{"compound": "ordered LiCl0.8Br0.2", "space_group": "I4/mmm", "system": "under 4 GPa", "method": "PW91", "volume per atom [Å³ per atom]": 16.1}
{"compound": "β-Mg3As2", "space_group": "P-3m1", "system": "(10-10) plane strained biaxially by -1%", "method": "DFT-PBEsol", "unit cell dimension c [angstrom]": 6.611, "mass per unit volume [g/cc]": 3.560, "average nearest-neighbor distance [angstrom]": 2.654, "minimum first-shell distance around Mg [angstrom]": 2.602, "maximum distance from Mg to its first-shell neighbors [angstrom]": 2.930, "strain along the (10-10) plane normal [%]": 0.908, "experiment": "unstrained Mg3As2 (cubic, Ia-3): density = 3.148 g/cm³ (298 K); unstrained Mg3As2 (hexagonal high-temperature modification, P-3m1): a = 4.26, c = 6.738 Å"}
{"compound": "ordered Ba0.5Ca0.5ZrO3", "space_group": "P4/mmm", "method": "HSE03", "calculated bandgap [eV]": 4.56}
{"compound": "β-Ge3N4", "space_group": "P63/m", "system": "+1.5% biaxial strain in the (0001) plane", "method": "PBE0@PBE", "calculated bandgap [eV]": 3.80}
{"compound": "eta2-AlCu", "system": "(001) plane strained biaxially by -2.4%", "method": "EAM (force field)", "volume per atom [Å³ per atom]": 13.1, "experiment": "unstrained AlCu (C2/m): volume = 14.03 Å³/atom (diffraction)"}
{"compound": "HgAu2N (mercury gold nitride)", "space_group": "P4/mmm", "method": "DFT (LDA)", "remark": "doubtful: it relaxed to a cell whose proportions differ from the given one's by over 8%", "volume per atom [Å³ per atom]": 20.8}
{"compound": "rock salt ScN", "space_group": "Fm-3m", "system": "with the lattice vectors of HfN", "method": "SevenNet-0 (machine-learned potential)", "remark": "without LO-TO splitting", "maximum zone-center phonon frequency (no LO-TO splitting) [cm-1]": 204, "experiment": "ScN (Fm-3m): highest zone-centre phonon = 340.7 cm⁻¹ (film, spectroscopic ellipsometry)"}
{"compound": "Co2PtNiSi4 (cobalt platinum nickel silicide)", "space_group": "Pm", "system": "(010) plane strained biaxially by +2%", "method": "PET-OMat-S (machine-learned potential)", "volume per atom [Å³ per atom]": 12.9}
{"compound": "PbBiSbTe4", "space_group": "I-4m2", "system": "under 4 GPa", "method": "vdW-DF-C09", "volume per atom [Å³ per atom]": 32.5}
{"compound": "Mn2CoO3 (manganese cobalt oxide)", "space_group": "Immm", "system": "(001) plane strained biaxially by -0.8%", "method": "rigid-ion Morse (force field)", "strain energy [meV/atom]": 1.159, "⟨σ∥⟩ (tension positive) [GPa]": -2.242}
{"compound": "PbAl2TiO6 (lead aluminum titanium oxide)", "space_group": "P4/mmm", "method": "DFT-PBE", "lowest zone-center optical phonon frequency (negative if imaginary) [cm-1]": -390.3}
{"compound": "ordered GeZr0.5Ti0.5O3", "space_group": "Pmm2", "method": "MACE-MPA-0 (machine-learned potential)", "remark": "doubtful: it relaxed to a cell whose proportions differ from the given one's by over 8%", "volume per atom [Å³ per atom]": 13.8}
{"compound": "ordered CuIn0.5Ga0.5O2", "space_group": "Pmma", "method": "DFT-PBE", "lattice constant a [angstrom]": 11.62, "b-axis lattice constant [angstrom]": 3.187, "unit cell dimension c [angstrom]": 5.554, "mass per unit volume [g/cc]": 6.065, "average nearest-neighbor distance [angstrom]": 1.921, "minimum first-shell distance around Cu [angstrom]": 1.862}
{"compound": "Al2AsSb", "space_group": "R3m", "system": "+2% uniaxial strain along [11-20]", "method": "DFT (LDA)", "volume per atom [Å³ per atom]": 25.5}
{"compound": "ordered Ge0.75Si0.25", "space_group": "Cm", "method": "DFT-PBEsol", "volume per atom [Å³ per atom]": 22.2}
{"compound": "ordered IrSi0.25Ge0.75", "space_group": "R3", "method": "SevenNet-l3i5 (machine-learned potential)", "lowest zone-center optical phonon frequency (negative if imaginary) [cm-1]": 61.05}
{"compound": "HfCr3N4", "space_group": "Cmmm", "method": "DFT-PBE", "remark": "doubtful: it includes the strain energy of another functional's geometry", "ΔEf [eV atom⁻¹]": -0.95}
{"compound": "Al2S3", "space_group": "Cc", "system": "-1.5% biaxial strain in the (001) plane", "method": "DFT-PBEsol", "volume per atom [Å³ per atom]": 20.7}
{"compound": "ZnAl2S4 (zinc aluminum sulfide)", "system": "freestanding sheet", "method": "DFT-PBEsol", "D(E) averaged from about 0.2 eV below to about 0.2 eV above EF [states/eV per atom]": 0.153}
{"compound": "ordered Ta0.5Nb0.5C", "space_group": "Imm2", "method": "PET-MAD-S 1.6 (machine-learned potential)", "ΔEf [eV atom⁻¹]": -0.33}
{"compound": "Fe-Pt-Ni compound Fe2Pt3Ni3", "space_group": "P4mm", "system": "+2% strain along [001], no Poisson relaxation", "method": "revTPSS", "D(E) averaged from about 0.2 eV below to about 0.2 eV above EF [states/eV per atom]": 0.794, "spin polarisation near the Fermi level [%]": -53.09, "maximum spin magnetic moment on a single atom [Bohr magnetons]": 3.122}
{"compound": "β-cristobalite SiO2", "space_group": "I-42d", "system": "(001) in-plane biaxial strain of +1%, no out-of-plane cell relaxation", "method": "GW (G0W0@PBE)", "calculated minimum vertical band gap [eV]": 8.781, "experiment": "unstrained SiO2 (P42/mnm): optical gap = 8.75 eV (single crystal, 290 K, optical absorption threshold)"}
{"compound": "Pt3Pd5Ge8", "space_group": "Pm", "system": "+1% biaxial strain in the (100) plane, other dimensions held", "method": "DFT-PBE", "average nearest-neighbor distance [angstrom]": 2.522, "minimum first-shell distance around Pd [angstrom]": 2.518, "maximum distance from Pd to its first-shell neighbors [angstrom]": 3.069}
{"compound": "AcH2 (actinium hydride)", "space_group": "Fm-3m", "system": "-2.25% [111] uniaxial strain", "method": "DFT (r2SCAN)", "D(E) averaged from about 0.2 eV below to about 0.2 eV above EF [states/eV per atom]": 0.286, "average band velocity magnitude at EF [10⁵ m/s]": 5.987, "strain energy [meV/atom]": 3.190, "uniaxial tensile stress (negative in compression) [GPa]": -2.627}